## RuRh2Co2Al5 in P2/m
DFT-r2SCAN results
formation energy: -0.86 eV atom⁻¹

## Hf2S3(010) in C2/m, 10.6 Å film
DFT-r2SCAN results
E_vac − EF: 3.92 eV

## Sr4AuN2I in R-3m, neutral Au-on-I antisite, 32-atom cell
DFT-HSE06 results
calculated largest Eg near the Fermi energy: 1.381 eV
calculated E_LUMO − E_HOMO: 1.381 eV

## V3S5 in P-1, W substituting for V (site 2 of 4), 1 in 12
PET-OMat-S (machine-learned potential) results
energy of substitution: 0.97 eV

## aluminum diboride(11-20) in P6/mmm, 9.0 Å film
DFT-r2SCAN results
mean distance to the closest neighbouring atom: 1.911 angstrom
film thickness measured between the outermost atomic centers: 7.917 angstrom
shortest interatomic distance: 1.658 angstrom

## Y2Cu6Al(10-10) in P-3m1, 13.9 Å film
BLYP results
remark: doubtful
mean density of states in a window of roughly ±0.2 eV centred on EF: 0.589 states/eV per atom

## CaPt2AlSi in P4/nmm, (100) surface, 4.1 Å film
r²SCAN+SOC results
remark: doubtful: it includes the strain energy of another functional's geometry
surface formation energy: 1.21 J/m2

## Ca3AgGa3Sn2 in P-62m
DFT-PBEsol results
elastic constant C33: 106.9 GPa
elastic constant C44: 41.86 GPa
isotropic Poisson ratio (VRH): 0.235
speed of sound (longitudinal, polycrystalline): 4.275 km/s
polycrystalline shear wave velocity: 2.515 km/s
Debye temperature from elastic wave velocities: 292.4 K

## ordered CaIn0.5Ga0.5N in P4mm, neutral Ga-on-N antisite (GaN) (next to 1 Ga), 24-atom cell
MVS results
mean density of states in a window of roughly ±0.4 eV centred on EF: 0.189 states/eV per atom

## Nb5MoN6 in P-31m
PET-MAD-S 1.6 (machine-learned potential) results
cell volume per atom: 10.7 Å³ per atom

## HgGaSbTe(11-20) in R3m, 6.6 Å film
r²SCAN+D3(BJ) results
calculated smallest valence-to-conduction band gap at the same k-point: 0.879 eV

## Ti2TaBi in P4/mmm
DFT-HSE06 results
mean density of states in a window of roughly ±0.2 eV centred on EF: 0.622 states/eV per atom
mean Fermi velocity ⟨vF⟩: 4.000 10⁵ m/s

## Sr8BiSb5 in I-4
DFT-HSE06 results
mean density of states in a window of roughly ±0.4 eV centred on EF: 0.639 states/eV per atom

## SnSe5 in C2/m
HSE12s results
calculated energy gap: 0.78 eV

## Ti4WC4N in R-3m, S atom occupying a N lattice site (SN), 1 in 4
DFT-r2SCAN results
mean density of states in a window of roughly ±0.4 eV centred on EF: 0.340 states/eV per atom

## ZrPdSn in P63/mmc
DFT-r2SCAN results
length of lattice vector a: 4.665 angstrom
unit-cell edge length c: 6.143 angstrom

## Ti3VO8 in P2/m, Cl atom occupying an O lattice site (Cl_O) (site 4 of 4), 1 in 32
DFT-PBEsol results
mean density of states in a window of roughly ±0.4 eV centred on EF: 0.267 states/eV per atom
spin polarization P close to the Fermi level: 80.48 %
total spin moment per cell: 5 μB
maximum local spin moment: 1.012 μB

## MnFe2Co8Ni in Cmm2
DFT-r2SCAN results
length of lattice vector a: 3.548 angstrom
b-axis length: 10.73 angstrom
unit-cell edge length c: 7.072 angstrom

## delafossite ScCuO2 in R-3m, Ta substituting for Cu, 1 in 7
MS-PBEl results
remark: doubtful: it includes the strain energy of another functional's geometry
energy of substitution: 1.10 eV

## Nb2Ti3C5 in C2/m, (100) surface, 17.8 Å film
v2-sregTM results
calculated energy gap: 0.00 eV

## smirnite (Bi2TeO5)
evGW0@PBEsol results
calculated largest Eg near the Fermi energy: 3.310 eV
calculated E_LUMO − E_HOMO: 3.310 eV
observed: band gap = 3.21 eV

## MnFe2Co3(110) in P4/mmm, 8.0 Å film
DFT-PBEsol results
net spin moment: 2.25 μB per atom

## PtGeS(100) in Pca21, 8.8 Å film
MACE-MPA-0 (machine-learned potential) results
surface formation energy: 0.84 J/m2

## Pd7Ag2(10-10) in P-31m, 8.3 Å film
DFT-r2SCAN results
surface formation energy: 1.59 J/m2